Computed values

W₂GeSiO₈ in Pmmm by PET-OMAD-S (machine-learned potential) -> atomic volume 10.0 Å³ per atom
SnGe in I4̄m2, (001) biaxial strain, ε = +2.4% by PET-MAD-S 1.6 (machine-learned potential) -> atomic volume 29.8 Å³ per atom
RuZrSr₂O₆ in P4/mbm, -1% uniaxial strain parallel to [110] by DFT-LDA -> atomic volume 12.3 Å³ per atom
Cd₃CTe in Pmmm, 2 GPa by PET-OMAD-S (machine-learned potential) -> atomic volume 21.4 Å³ per atom
SnCdCu₂O₄ in C2/m, (001) biaxial strain, ε = -1% by MACE-MPA-0+D3(BJ) (machine-learned potential) -> atomic volume 14.2 Å³ per atom
GeSi₃O₈ in C2 by rigid-ion Morse (force field) -> atomic volume 14.5 Å³ per atom
WMo2 in Fmmm, +2% uniaxial strain along [010] by MACE-MPA-0 (machine-learned potential) -> atomic volume 15.9 Å³ per atom
zinc tantalate (ZnTa₂O₆) in C2/m, 5 GPa by DFT (PBEsol) -> atomic volume 11.7 Å³ per atom [expt.: ZnTa2O6 (Pbcn) at ambient pressure: volume 11.32 Å³/atom (diffraction)]
BN in F-43m by PET-OMat-S (machine-learned potential) -> atomic volume 5.9 Å³ per atom [expt.: volume 5.91 Å³/atom (diffraction)]
Cd₂STe in P3m1 by r2SCAN meta-GGA -> atomic volume 30.2 Å³ per atom
FeMoPAs in P3m1 by MACE-MPA-0 (machine-learned potential) -> atomic volume 13.9 Å³ per atom
half-Heusler ZnNiSb by DFT (PBEsol) -> atomic volume 16.7 Å³ per atom
AlIrRuTi in P4mm, 3 GPa by DFT-LDA -> atomic volume 13.3 Å³ per atom
NbV₂TiO₈ in Pmmm, 20 GPa by DFT (PBEsol) -> atomic volume 9.7 Å³ per atom
Au4Ga7Al in Amm2 by DFT (PBEsol) -> atomic volume 18.8 Å³ per atom
Cr₂NbSi₆ in C222 by DFT (PBEsol) -> atomic volume 12.7 Å³ per atom
Na₂Cs₂Sb₂O₅ in Cm by MACE-MPA-0 (machine-learned potential) -> atomic volume 25.7 Å³ per atom
V in Im-3m, at 7.5 GPa by DFT (PBEsol) -> atomic volume 12.5 Å³ per atom [expt.: V (Im-3m) at ambient pressure: volume 13.72 Å³/atom (diffraction)]
ZnCdS₂ in P6̄m2, starting from the Amm2 structure by DFT-LDA -> atomic volume 21.1 Å³ per atom
BaTeF₆ in Fdd2, +1% uniaxial strain parallel to [010] by DFT (PBEsol) -> atomic volume 15.9 Å³ per atom [expt.: unstrained BaTeF6 (Fdd2): volume 16.11 Å³/atom (diffraction)]
Ti₂LaLiO₆ in I4̄2m by DFT (PBE) -> atomic volume 11.5 Å³ per atom
Cu₂Ni in Fm3̄m by DFT (PBE) -> atomic volume 13.9 Å³ per atom
smithsonite (zinc carbonate) in R3̄c, (101̄0) biaxial strain, ε = -1.5% by DFT (PBEsol) -> atomic volume 9.2 Å³ per atom [expt.: unstrained ZnCO3 (R-3c): volume 9.39 Å³/atom (diffraction)]
Sn₃CuO₄ in P4mm, 3 GPa by MACE-MPA-0 (machine-learned potential) -> atomic volume 17.3 Å³ per atom